WC-type niobium nitride / PBEsol / volume: 10.6 Å³ per atom [lab value: volume = 10.44 Å³/atom (diffraction)]
bismuth gallium oxide (BiGaO3) (R3c, rhombohedral) / SevenNet-l3i5 (machine-learned potential) / formation energy from the elements: -1.50 eV per atom
ordered KAuI1.5Cl1.5 (Fmm2, orthorhombic) / PBE / average electron effective mass: 0.20 m0
ordered W0.5Mo0.5 (Amm2, orthorhombic), +1.5% uniaxial strain along [010], other dimensions held / LDA / DOS within ~0.2 eV of E_F: 0.541 states/eV per atom
MgCuBi (F-43m), on the lattice of MgNiBi / PBEsol / DOS within ~0.2 eV of E_F: 0.167 states/eV per atom / mean Fermi speed: 7.998 10⁵ m/s / Drude ħω_p (rms average over x, y and z): 3.745 eV / ρ × λ (directional average): 29.00 10⁻¹⁶ Ω m²
BrP2SrTa (Ima2, orthorhombic), on the lattice of SrTaP2Cl / PBEsol / average nearest-neighbor distance: 2.525 Å / Br-site bond length averaged over the 4 nearest neighbours: 2.860 Å
HfSi2C3 (P3m1) / PET-MAD-S 1.6 (machine-learned potential) / C44: 29.54 GPa / VRH Poisson's ratio: 0.320
ordered Ge0.25Si0.75O2 (C2, monoclinic) / HSE03 / theoretical E_g (direct): 6.435 eV
H3TeCCl3 (P21/c, monoclinic), -1% uniaxial strain along [010] / r2SCAN+D3(BJ) / theoretical E_g (direct): 3.421 eV
silver copper manganese antimonide (AgCuMn2Sb2) (P-4m2, tetragonal), +0.75% biaxial strain in the (001) plane / PBEsol / strain along the (001) plane normal: -0.664 %
AlSiGeTaO8 (I-4m2), +0.5% biaxial strain in the (001) plane / HSE06@PBE / theoretical E_g (direct): 5.946 eV
lithium niobite (P63/mmc, hexagonal), -2.4% uniaxial strain along [0001] / CHGNet 0.3.0 (machine-learned potential) / volume: 9.8 Å³ per atom [lab value: unstrained LiNbO2 (P63/mmc): volume = 9.66 Å³/atom (diffraction)]
C6Si5Sn (P3m1, trigonal), -1.5% uniaxial strain along [11-20] / HSE06@PBE / theoretical E_g (direct): 3.330 eV
B2 NiAl (Pm-3m), +2% uniaxial strain along [111] / LDA / DOS within ~0.2 eV of E_F: 0.398 states/eV per atom / mean Fermi speed: 7.228 10⁵ m/s / strain energy E_s: 4.904 meV atom⁻¹ / uniaxial stress σ (positive in tension): 6.615 GPa
hafnium niobium oxide (Hf3NbO8) (Amm2, orthorhombic), +0.75% biaxial strain in the (001) plane / WC / volume: 10.9 Å³ per atom
MoSSe, atomically thin sheet, +1.5% biaxial strain in its plane / HSE06@PBE / theoretical energy gap: 1.77 eV
titanium aluminide (P4/nmm, tetragonal), -1.5% uniaxial strain along [100], other dimensions held / r2SCAN / average nearest-neighbor distance: 2.789 Å / shortest Al–neighbor distance in the first coordination shell: 2.789 Å / maximum first-shell bond length around aluminum: 2.831 Å
intermetallic Pr2CoGa8 (P4/mmm, tetragonal) / PBE / volume: 19.6 Å³ per atom
indium scandium zinc oxide (InScZnO4) (R3m, rhombohedral), +2% biaxial strain in the (0001) plane / LDA / mean in-plane stress σ_∥ (positive = tensile): 6.145 GPa
intermetallic Fe2PtNi (Cmmm, orthorhombic) / r2SCAN / DOS within ~0.2 eV of E_F: 0.623 states/eV per atom / mean Fermi speed: 4.671 10⁵ m/s / spin polarization P close to the Fermi level: -55.01 % / maximum site-projected spin moment: 3.083 Bohr magnetons
ZrSn3Se8 (P-3m1), +1.5% biaxial strain in the (0001) plane, other dimensions held / r2SCAN / theoretical E_g (direct): 0.934 eV
ordered Cd0.5Zn0.5SnO3 (R3, rhombohedral) / r2SCAN / volume: 12.2 Å³ per atom
indium gallium arsenide (In2GaAs3) (P63mc, hexagonal) / PET-MAD-S 1.6 (machine-learned potential) / volume: 26.6 Å³ per atom
MoO6Te (P4mm, tetragonal) / PET-OMAD-S (machine-learned potential) (remark: without LO-TO splitting) / top zone-centre optical mode: 920 cm⁻¹
ReS4Se4W3 (P3m1, trigonal) / LDA / DOS within ~0.4 eV of E_F: 0.233 states/eV per atom
tetradymite-type Sb2SeTe2, +1.5% shear strain between [11-20] and [0001] / PBEsol+D3(BJ) / theoretical energy gap: 0.00 eV [lab value: unstrained Sb2SeTe2 (R-3m): band gap = 0.34 eV (296 K, optical transmission)]
w-boron nitride (P63mc, hexagonal), +1% uniaxial strain along [11-20] / PBE / ε_∞ (isotropic average): 4.607 [lab value: unstrained BN (zincblende, F-43m): electronic permittivity = 4.5]
ordered Hf0.75Zr0.25O2 (P-4m2, tetragonal) / PBEsol / theoretical energy gap: 4.33 eV
intermetallic PdFe2 (Immm, orthorhombic) / PBE / DOS within ~0.2 eV of E_F: 0.896 states/eV per atom / mean Fermi speed: 3.332 10⁵ m/s / spin polarization P close to the Fermi level: -67.59 % / maximum site-projected spin moment: 2.733 Bohr magnetons
NiAs-type titanium arsenide (P63/mmc, hexagonal) / PBE / DOS within ~0.2 eV of E_F: 0.852 states/eV per atom / mean Fermi speed: 2.592 10⁵ m/s
Mg2HgIn2Pb (Pm), -3% biaxial strain in the (010) plane, other dimensions held / PBEsol / DOS within ~0.4 eV of E_F: 0.389 states/eV per atom / mean in-plane stress σ_∥ (positive = tensile): -3.648 GPa
ordered In0.5Al1.5O3 (Cm, monoclinic), +1.6% biaxial strain in the (010) plane / PBEsol / volume: 10.9 Å³ per atom